Compound  Space group  System  Theory  Remark  Result  expt.
KPbP  P6₃mc, no. 186  (112̄0) facet, 4.1 Å thin film  HSE06 hybrid DFT  -  mean distance to the nearest neighbour 2.745 Å; distance between the film's outermost nuclei 2.823 Å; shortest distance between two atoms 2.553 Å  -
ordered Ga₀.₇₅Al₀.₂₅P  C222₁, no. 20  Pb on the Al site, 1/8 substitution  r²SCAN+rVV10  -  calculated widest gap near the Fermi level 1.280 eV; calculated gap between filled and empty levels 0.000 eV  -
Mo₂RhPt  P4/mmm, no. 123  neutral antisite Pt on the Rh sublattice, 32-atom supercell, elemental reference states  PET-OMat-S (machine-learned potential)  -  formation energy -0.07 eV  -
AcOBr  P4/nmm  -  DFT (PBEsol)  -  volume 22.5 Å³/atom  volume = 22.62 Å³/atom (diffraction)
Ti₃AgTe₆  R3̄, no. 148  (112̄0) facet, 9.8 Å thin film  PET-OMAD-S (machine-learned potential)  -  surface energy 0.47 J/m2  -
Co₃PtNi₂  P3m1, no. 156  (112̄0) facet, 7.7 Å thin film  HSE06 hybrid DFT  -  magnetic moment 1.35 μB/atom  -
YPo  Fm3̄m, no. 225  (001) facet, 9.4 Å thin film  TM  doubtful: it includes the strain energy of another functional's geometry  surface energy 0.44 J/m2  -
MnNi₅  Cmmm, no. 65  (100) facet, 3.5 Å thin film  vdW-DF2  -  density of states within about 0.2 eV of the Fermi level 1.491 states/eV per atom; spin polarisation near the Fermi level -67.12 %; largest spin moment on one atom 3.803 μB  -
PtZn₃  I4/mmm, no. 139  -  HSE06 hybrid DFT  -  calculated band gap 0.00 eV  -
Sr₃Ca₂Sb₃  P6₃/mcm, no. 193  Ba on the Ca site, 1/8 substitution  MS0  -  density of states within about 0.4 eV of the Fermi level 0.273 states/eV per atom  -
Ba2SrSn2Sb4  C2/m  Ge substituting for Sb (7-fold site), 1 in 16  SG4  doubtful: it includes the strain energy of another functional's geometry  substitution energy 0.12 eV  -
Ti₆RuSi₁₁  P1, no. 1  near configuration  HSE06 hybrid DFT  -  density of states within about 0.4 eV of the Fermi level 0.351 states/eV per atom  -
epsilon-FeSi  P2₁3, no. 198  -  r2SCAN meta-GGA  -  lattice constant a 4.403 Å  a = 4.476 Å (FeSi type (B20))
Sn₆CGe₅  P1, no. 1  P on the Ge site (site 5 of 5), 1/10 substitution  DFT-LDA  -  substitution energy 0.08 eV  -
Na2ZnSn2S6  Fdd2  Sb substituting for Sn, 1 in 8  PET-OMat-S (machine-learned potential)  doubtful: the cell, or its vacuum, may be too small for this result  substitution energy 1.20 eV  -
TiMoSi₂C₄  P3m1, no. 156  neutral Si vacancy (site 2 of 2), supercell size: 32 atoms  vdW-DF3-opt1  -  density of states within about 0.4 eV of the Fermi level 0.261 states/eV per atom  -